SrZnCdF6 (P312), +2% biaxial (0001) strain at constant perpendicular cell length
functional: HSE06
calculated E_g^dir: 6.613 eV
strain energy per atom: 6.196 meV/atom
mean in-plane stress σ_∥ (positive = tensile): 3.054 GPa

Cd3SeTe2 (P3m1)
functional: vdW-DF-cx
calculated E_g^dir: 0.312 eV

Al2BSb3 (I-4m2)
functional: TM
remark: doubtful: the gap is so narrow that the bands may be crossed or inverted
calculated E_g^dir: 0.116 eV

LaAgOS (Cmme), using the LaAuOS cell parameters
functional: PBE0
calculated E_g^dir: 3.395 eV

Al3B4N7 (R3m), under 2.5 GPa pressure
functional: PBEsol
calculated E_g^dir: 3.805 eV

AuCuGa2O4 (P-6m2)
functional: WC
calculated E_g^dir: 1.359 eV

WO3 (P4/nmm), sheared by +1.5% between the [001] and [110] axes
functional: HSE06
calculated E_g^dir: 1.770 eV
strain energy per atom: 0.597 meV/atom
shear stress: 0.913 GPa
measured: unstrained WO3 (P21/c): smallest direct gap 3.5 eV (direct optical gap, photoelectrochemical)

CdHgZn2Te4 (Cm)
functional: DD-RSH-CAM
calculated E_g^dir: 1.450 eV

TiSi5C6 (P3m1)
functional: MVS
calculated E_g^dir: 1.562 eV

BeCd3S2Te2 (Fmm2)
functional: HISS+SOC
calculated E_g^dir: 1.798 eV

SnSi3 (Imm2), uniaxial strain ∥ [001]: -1.6%
functional: M08-HX
calculated E_g^dir: 2.662 eV

In5P2As3 (Cm)
functional: TASK
calculated E_g^dir: 0.984 eV
measured: In5P2As3 (alloy, F-43m): band gap 0.79 eV (film, 77 K, photoluminescence)

AlB2N2P (I-4m2), uniaxial strain ∥ [001]: +3%
functional: HSE06
calculated E_g^dir: 2.289 eV

LiO (P4_2/mnm), uniaxial strain ∥ [100]: +0.8%
functional: AM05
calculated E_g^dir: 3.349 eV
measured: unstrained LiO (P63/mmc): optical gap 3.0 eV (powder, 295 K, UV/Vis diffuse reflectance)

otavite (CdCO3) (R-3c)
functional: TASK
calculated E_g^dir: 5.674 eV

GaAl2N3 (I-4m2)
functional: HSE06
calculated E_g^dir: 4.585 eV
measured: GaAl2N3 (alloy, P63mc): band gap 4.87 eV (film, optical transmittance and reflectance)

RbLiZrF6 (P312)
functional: PBEsol
calculated E_g^dir: 7.215 eV

MgPb2SnTe4 (P2/m)
functional: PBEsol0
calculated E_g^dir: 1.209 eV

RbBrF6 (R-3m), on the lattice of KBrF6
functional: DD-RSH-CAM
calculated E_g^dir: 7.928 eV

Sr3PbO4 (Amm2), +4.5% biaxial (100) strain at constant perpendicular cell length
functional: HSE06
calculated E_g^dir: 2.957 eV

ZrSHCl (R3m), uniaxial strain ∥ [1-100]: -1.2%
functional: DD-r2SCANH
calculated E_g^dir: 3.430 eV

Cl (I4/m)
functional: HSE06+D3
remark: doubtful: two programs disagree under rVV10
calculated E_g^dir: 4.339 eV

H6O2ICl (R3m), -1% biaxial strain in the (0001) plane
functional: rVV10
calculated E_g^dir: 4.075 eV

Ga2NP (Pmc21)
functional: M06-HF
calculated E_g^dir: 6.332 eV

Sr2GeSiN4 (I-4), on the lattice of Ca2GeSiN4
functional: LDA+SOC
calculated E_g^dir: 3.865 eV

SiO2 (Ibam), -3.6% uniaxial strain along [100], other dimensions held
functional: rMGGAC
calculated E_g^dir: 7.181 eV
measured: unstrained SiO2 (P42/mnm): optical gap 8.75 eV (single crystal, 290 K, optical absorption threshold)

Sr3AsBr3 (Pm-3m), using the Sr3SbBr3 cell parameters
functional: SG4
calculated E_g^dir: 1.583 eV

ScAlN2 (R3m), -1% (11-20) biaxial strain
functional: PBEsol
calculated E_g^dir: 3.095 eV

Mg2CdHgTe4 (P3m1), -2% (0001) biaxial strain
functional: HSE06
calculated E_g^dir: 1.387 eV
strain energy per atom: 6.266 meV/atom
mean in-plane stress σ_∥ (positive = tensile): -1.474 GPa

Te2Se (Pnnm)
functional: rev-vdW-DF2
remark: doubtful: the gap is so narrow that the bands may be crossed or inverted
calculated E_g^dir: 0.093 eV

W3MoSe8 (P-6m2), using the W3MoS8 cell parameters
functional: MN12-SX
calculated E_g^dir: 2.121 eV

Na2SrI4 (C2/m)
functional: DD-r2SCANH
calculated E_g^dir: 6.097 eV